GeIrO4 [P2/m, no. 10]
functional: DFT-r2SCAN
bulk modulus: 64 GPa

Ta4SiC3 [P63/mmc]
functional: DFT-r2SCAN
bulk modulus: 280 GPa

AuCrO2 [R-3m]
functional: r2SCAN+U
bulk modulus: 182 GPa

KMo2O5 [P2/m]
functional: DFT-r2SCAN
bulk modulus: 189 GPa

Ti3Au3C2 [R-3m, no. 166]
functional: DFT-r2SCAN
bulk modulus: 170 GPa

Hf3TiO2N4 [Ibca, no. 73]
functional: DFT-r2SCAN
bulk modulus: 228 GPa

NiPt2Al3 [P-3m1, no. 164]
functional: DFT-r2SCAN
bulk modulus: 187 GPa

BaNb2O6 (barium metaniobate) [P-3, no. 147]
functional: DFT-r2SCAN
bulk modulus: 90 GPa

Ta4Bi [P4/nmm, no. 129]
functional: DFT-r2SCAN
bulk modulus: 74 GPa

ScVO4 [C2/m]
functional: DFT-r2SCAN
bulk modulus: 133 GPa
observed: ScVO4 (zircon, I41/amd): bulk modulus = 178 GPa (300 K, high-pressure powder XRD)

CsSc4Se6 [Pmm2, no. 25]
functional: DFT-r2SCAN
bulk modulus: 35 GPa

Rb2BaCr2O8 [R-3m, no. 166]
functional: r2SCAN+rVV10
bulk modulus: 46 GPa

Ti10Si3B17 [Cmcm, no. 63]
functional: DFT-PBEsol
bulk modulus: 237 GPa

BaTiO3 [Cmcm]
functional: DFT-r2SCAN
bulk modulus: 76 GPa
observed: BaTiO3 (tetragonal, P4mm): bulk modulus = 177 GPa (polycrystal, 293 K)

Li2Mg2Hg3Al2S9 [P1, no. 1]
functional: r2SCAN+rVV10
bulk modulus: 55 GPa

GeMo7Si16O48 [P2, no. 3]
functional: r2SCAN+U
bulk modulus: 122 GPa